DFT results

DFT-PBE gives W3GeSi5 (Cm) a length of lattice vector a of 8.576 Å, a b-axis length of 3.253 Å, a lattice constant c of 9.757 Å, a density of 10.08 g/cm³, a mean nearest-neighbour distance of 2.618 Å and a lattice parameter β (conventional cell) of 112.3 degrees. DFT-PBE predicts that tetragonal CuCo2 (I4/mcm, tetragonal) (at 3 GPa) has a length of lattice vector a of 5.566 Å, a lattice constant c of 4.530 Å, a density of 8.586 g/cm³, a mean nearest-neighbour distance of 2.240 Å, a smallest first-neighbour distance of cobalt of 2.228 Å and a largest Co–ligand distance in the first coordination shell of 2.426 Å. DFT-PBEsol gives monoclinic MnMg2Se3 (C2/m, monoclinic) (biaxially strained by -1% in the (100) plane) a length of lattice vector a of 6.589 Å, a b-axis length of 11.36 Å, a lattice constant c of 3.854 Å, a density of 4.831 g/cm³, a mean nearest-neighbour distance of 2.674 Å and a smallest first-neighbour distance of manganese of 2.673 Å. DFT (r2SCAN) predicts that rhombohedral SrCa2P2O8 (R-3m, rhombohedral) (+1.2% uniaxial deformation along [0001]) has a length of lattice vector a of 5.266 Å, a lattice constant c of 19.28 Å, a density of 3.848 g/cm³, a mean nearest-neighbour distance of 1.743 Å, a smallest first-neighbour distance of oxygen of 1.536 Å and a largest O–ligand distance in the first coordination shell of 1.542 Å. DFT-PBEsol gives a 2D form of SnHfS2Se2 a length of lattice vector a of 3.640 Å, a b-axis length of 6.473 Å, a mean nearest-neighbour distance of 2.587 Å, a geometric thickness (center to center of the outermost atoms) of 3.269 Å, a smallest first-neighbour distance of sulfur of 2.544 Å and a largest S–ligand distance in the first coordination shell of 2.577 Å. DFT-PBEsol predicts that Pd2TeSe3 (P21) (-2.25% biaxial strain in the (010) plane) has a length of lattice vector a of 6.126 Å, a b-axis length of 6.445 Å, a lattice constant c of 6.138 Å, a density of 7.915 g/cm³, a mean nearest-neighbour distance of 2.541 Å and a smallest first-neighbour distance of palladium of 2.500 Å. PBE+D3(BJ) predicts that trigonal BiI3 (P-3, trigonal) has a length of lattice vector a of 7.502 Å, a lattice constant c of 22.21 Å, a density of 5.426 g/cm³ and a mean nearest-neighbour distance of 3.088 Å. Experiment gives it a = 7.498, c = 20.676 Å (diffraction). Experiment gives BiI3 (hexagonal layered, R-3) a density of 5.8 g/cm³. DFT (r2SCAN) predicts that monoclinic AlGa2SbAs2 (Cm, monoclinic) (biaxially strained by -1% in the (001) plane) has a length of lattice vector a of 13.53 Å, a b-axis length of 4.082 Å, a lattice constant c of 5.860 Å, a density of 4.961 g/cm³, a mean nearest-neighbour distance of 2.476 Å and a smallest first-neighbour distance of aluminum of 2.446 Å. DFT-PBEsol predicts that tetragonal Ta2Zr (I4/mmm, tetragonal) has a length of lattice vector a of 3.349 Å, a lattice constant c of 10.26 Å, a density of 13.08 g/cm³, a mean nearest-neighbour distance of 2.844 Å, a smallest first-neighbour distance of tantalum of 2.763 Å and a largest Ta–ligand distance in the first coordination shell of 3.349 Å. DFT-PBE predicts that rhombohedral NiRuSi4 (R-3m, rhombohedral) has a length of lattice vector a of 3.904 Å, a lattice constant c of 19.58 Å, a density of 5.244 g/cm³ and a mean nearest-neighbour distance of 2.377 Å. DFT-PBE predicts that ZrSi3O8 (Fmm2) has a length of lattice vector a of 5.487 Å, a b-axis length of 13.02 Å, a lattice constant c of 14.03 Å, a density of 2.010 g/cm³, a mean nearest-neighbour distance of 1.651 Å and a smallest first-neighbour distance of oxygen of 1.620 Å. DFT (r2SCAN) gives monoclinic ordered In0.6Ga0.4Sb (Cm, monoclinic) (+2.4% uniaxial deformation along [100]) a length of lattice vector a of 15.32 Å, a b-axis length of 4.503 Å, a lattice constant c of 11.10 Å, a density of 5.489 g/cm³, a mean nearest-neighbour distance of 2.741 Å and a smallest first-neighbour distance of gallium of 2.673 Å.